DFT results

Calculations on Sn2Si3Ge5 [C2] with r2SCAN+rVV10 (remark: doubtful: it includes the strain energy of another functional's geometry) yield a formation energy of 0.04 eV per atom.
With GGA-PBE, we obtain for CSi3 [R3m] (remark: doubtful: it includes the strain energy of another functional's geometry) a formation energy of 0.30 eV per atom.
With GGA-PBE, we obtain for a sheet of Pt4SeS5Te2 (remark: doubtful: it includes the strain energy of another functional's geometry) a formation energy of -0.29 eV per atom.
With GGA-PBE, we obtain for Co10Ag3Pd [Pm] a formation energy of 0.23 eV per atom.
With PET-OMat-S (machine-learned potential), we obtain for Al3AsSb2 [Imm2] a formation energy of -0.24 eV per atom.
With WC, we obtain for CsRbO2 [Pmmn] (remark: doubtful: it includes the strain energy of another functional's geometry) a formation energy of -1.06 eV per atom.
In the lab, RuSb2 (Pnnm) shows a formation enthalpy of -50.39 kJ/mol (powder, high-temperature direct synthesis calorimetry). Calculations on marcasite-type RuSb2 with PET-MAD-S 1.6 (machine-learned potential) yield a formation energy of -0.28 eV per atom.
Calculations on NaBaIn3P4 [P-43m] with DFT-LDA (remark: doubtful: it includes the strain energy of another functional's geometry) yield a formation energy of -0.19 eV per atom.
Calculations on B4P3N [Cm] with MACE-MPA-0 (machine-learned potential) yield a formation energy of -0.26 eV per atom.
Calculations on Mg6SiSn2 [Immm] with LAK (remark: doubtful: it includes the strain energy of another functional's geometry) yield a formation energy of -0.10 eV per atom.
Calculations on ZrTaN2 [P-3m1] with GGA-PBEsol yield a formation energy of -1.33 eV per atom.
With GGA-PBE, we obtain for In3GaP4 [P-43m] a formation energy of -0.26 eV per atom.
Calculations on CoAgSi2 [Pmc21] with r2SCAN+rVV10 (remark: doubtful: it includes the strain energy of another functional's geometry) yield a formation energy of -0.01 eV per atom.
With revTPSS, we obtain for a sheet of GeSb2Se4 [R3m] (1 layer) (remark: doubtful: it includes the strain energy of another functional's geometry) a formation energy of -0.25 eV per atom.
With GGA-PBE, we obtain for h-TiAl2 (remark: doubtful: it includes the strain energy of another functional's geometry) a formation energy of -0.43 eV per atom.
Calculations on W2MoSi6 [C222] with AM05 (remark: doubtful: it includes the strain energy of another functional's geometry) yield a formation energy of -0.51 eV per atom.
Calculations on RbAlF4 [P4/mbm] with DFT-LDA (remark: doubtful: it includes the strain energy of another functional's geometry) yield a formation energy of -3.66 eV per atom.
Calculations on Ti3Ni3CdSi2 [Amm2] with MACE-MPA-0 (machine-learned potential) yield a formation energy of -0.48 eV per atom.
Calculations on CsHClF [Ima2] with SevenNet-l3i5 (machine-learned potential) yield a formation energy of -1.82 eV per atom.
Calculations on MoSTe [Cm] with r²SCAN (remark: doubtful: it includes the strain energy of another functional's geometry) yield a formation energy of -0.63 eV per atom.
Calculations on a sheet of SnSSe [C2/m] (1 layer) with MACE-MPA-0+D3(BJ) (machine-learned potential) yield a formation energy of -0.39 eV per atom.
With r2SCAN+rVV10, we obtain for a sheet of Hf4PtS8Se2 a formation energy of -1.44 eV per atom.
With GGA-PBE, we obtain for Sn2STe [Cm] (remark: doubtful: it includes the strain energy of another functional's geometry) a formation energy of -0.31 eV per atom.
With PET-OMAD-S (machine-learned potential), we obtain for In3PAsSb [P3m1] a formation energy of -0.12 eV per atom.